SrCa4O5 (I4/m)
functional: GW (G₀W₀@r2SCAN)
calculated band gap: 6.27 eV

Ra₂Ca₂Bi₂O (P6₃/mmc)
functional: r2SCAN+rVV10
volume per atom: 35.5 Å³/atom

CrBrClF (P-1)
functional: r2SCAN+rVV10
ΔEf: -1.87 eV atom⁻¹

AlB2-type NbB2 (P6/mmm)
functional: r2SCAN
magnetic moment: 0.00 Bohr magnetons per atom

CuGaCl₄ (P4̄2c)
functional: r2SCAN
density: 1.47 g cm⁻³
decomposition energy (negative if stable): 39 meV/atom
crystal binding energy relative to isolated atoms: 3.06 eV atom⁻¹

KTl₃UO₅ (P2₁/m)
functional: HSE06
calculated band gap: 2.87 eV

GaAl₂RhO₆ (R3̄)
functional: r2SCAN
static k value: 11.1

Rb6Sr3P4S16 (I-4c2)
functional: r2SCAN+rVV10
magnetic moment: 0.00 Bohr magnetons per atom

Ba₂La₂Rh₇ (P3̄m1)
functional: PBE
magnetic moment: 0.00 Bohr magnetons per atom

Y₂Co₂I (Cmmm)
functional: r2SCAN
maximum on-site magnetic moment: 1.59 μ_B
saturation magnetization: 0.00 T
absolute DOS spin polarization at EF: 0.0 %
E(lowest non-FM order) − E(FM): -44 meV per magnetic atom

Li₂PdCl₆ (P3̄1m)
functional: HSE06
calculated band gap: 1.91 eV

Ga₂Al₂SeS₅ (001) (P2/m)
functional: HSE06, with the vacuum from r2SCAN+rVV10
HSE06 ionization potential: 7.89 eV
electron affinity (EA) from the HSE06 hybrid functional: 5.40 eV

α-sodium hydroxide (Cmcm)
functional: r2SCAN+rVV10
volume per atom: 10.1 Å³/atom
experiment: NaOH (P21/m): volume 10.98 Å³/atom (diffraction)

BaRh₂Si₂ (001) (I4/mmm)
functional: PBE
surface formation energy: 0.77 J/m2

Sr3BN3 (P4/mmm), gap: HSE06, wavelength: 589, thickness: 500
functional: r2SCAN with independent particles and HSE06's gap, at long wavelengths
long-wavelength refractive index (IPA): 2.24
IPA birefringence Δn(0) in the static limit: 0.507

Hf₂Pd₃Au₃ (P4̄m2)
functional: r2SCAN
density: 15.65 g cm⁻³
decomposition energy (negative if stable): 18 meV/atom
crystal binding energy relative to isolated atoms: 5.10 eV atom⁻¹
DOS at EF: 0.25 per eV per atom